DFT-LDA run on tetragonal Ni2LaGe2 [I4/mmm], +1% strain applied along the [001] axis finished: lowest optical phonon at the zone centre (negative if imaginary) = 43.32 cm⁻¹
HSE06@PBE run on rhombohedral TaLi2SbO6 [R-3] finished: calculated smallest direct gap = 5.046 eV
GGA-PBE run on rhombohedral NiCoSi4 [R-3m], -2.4% strain applied along the [0001] axis finished: volume = 12.9 Å³ per atom
vdW-DF-cx run on cubic V2W [Fd-3m] finished: density of states within about 0.2 eV of the Fermi level = 0.554 states/eV per atom
SevenNet-0 (machine-learned potential) run on tetragonal Ti2Sr2Sb2OF2 [I4/mmm] finished: volume = 20.0 Å³ per atom
GGA-PBE run on MgZn5O6 [R3], +1% biaxial strain in the (0001) plane finished: electron effective mass = 0.20 electron masses
GGA-PBEsol run on zinc-blende Si0.5Sn0.5 finished: volume = 26.9 Å³ per atom
GGA-PBE run on rhombohedral ordered InP0.5Sb0.5 [R3m], +1.2% strain applied along the [1-100] axis finished: energy relative to the unstrained cell = 0.795 meV/atom, uniaxial stress, positive in tension = 0.698 GPa
rVV10 run on tetragonal ordered CdS0.5Se0.5 [P4/nmm], at 1.5 GPa (remark: without LO-TO splitting) finished: highest zone-center phonon = 250 cm⁻¹
r²SCAN run on wurtzite GeC [P6_3mc] finished: calculated smallest direct gap = 3.298 eV
HSE06@PBE run on trigonal Al5GaP6 [P3m1] finished: calculated band gap = 2.23 eV
SevenNet-l3i5 (machine-learned potential) run on trigonal PbSiCSn [P3m1] finished: lowest optical phonon at the zone centre (negative if imaginary) = 31.57 cm⁻¹
GGA-PBEsol run on YSc2AlN4 [Pmm2] finished: volume = 11.4 Å³ per atom
GGA-PBE run on tetragonal Sn2Ni9Sb [I4/mmm], +3% strain applied along the [100] axis finished: lattice constant c = 21.19 Å, density = 9.357 g/cm³, mean distance to the nearest neighbour = 2.587 Å, shortest distance from Sn to its first shell of neighbours = 2.603 Å, longest distance from Sn to its first shell of neighbours = 2.727 Å, mean transverse strain = -1.067 %
GW (G0W0@PBE) run on hexagonal ordered W0.5Mo0.5Te2 [P-6m2] finished: calculated band gap = 1.03 eV
DFT-LDA run on trigonal NiCl2 [P-3m1], at 3 GPa finished: volume = 16.7 Å³ per atom; vs lab value: NiCl2 (R-3m) at ambient pressure: volume 20.31 Å³/atom (diffraction)
GGA-PBEsol run on orthorhombic MoWSiN [Pmm2], +3% strain applied along the [010] axis finished: density of states within about 0.2 eV of the Fermi level = 0.390 states/eV per atom, mean Fermi velocity = 3.926 10⁵ m/s, energy relative to the unstrained cell = 8.543 meV/atom, uniaxial stress, positive in tension = 7.756 GPa
SevenNet-l3i5 (machine-learned potential) run on rhombohedral Al2GaScO6 [R3] finished: volume = 9.8 Å³ per atom
PET-MAD-S 1.6 (machine-learned potential) run on tetragonal NaCs2SbCl6 [P4/mmm], P4/mmm ordering, 67% unlike pairs finished: energy relative to the Fm-3m order = 25.91 meV/atom
PBE+U run on Gd6Fe7Pt16 [Fm-3m] finished: largest spin moment on one atom = 6.970 μB
HSE06@PBE run on alpha-SnSe, [001]–[100] shear strain: +2.4% (remark: doubtful: the step to a band edge, which was taken from another method's bands, may not hold here) finished: calculated smallest direct gap = 1.368 eV; vs lab value: unstrained SnSe (orthorhombic (GeS-type, Pnma)): smallest direct gap 1.07 eV (single crystal, 20 K, photoreflectance)
DFT-LDA run on orthorhombic VInSe4 [Pmn2_1], +1.6% (001) biaxial strain (remark: doubtful: the average over energy may be far from the value at the Fermi level itself, and can even change the other way) finished: density of states within about 0.4 eV of the Fermi level = 0.598 states/eV per atom
rigid-ion Morse (force field) run on orthorhombic ordered BaZr0.5Ti0.5O3 [Amm2], +3% (001) biaxial strain (remark: doubtful) finished: volume = 14.4 Å³ per atom
r²SCAN run on monoclinic ordered NiSi0.25Ge0.75 [Pm], [001]–[100] shear strain: +2.4% finished: density of states within about 0.2 eV of the Fermi level = 0.267 states/eV per atom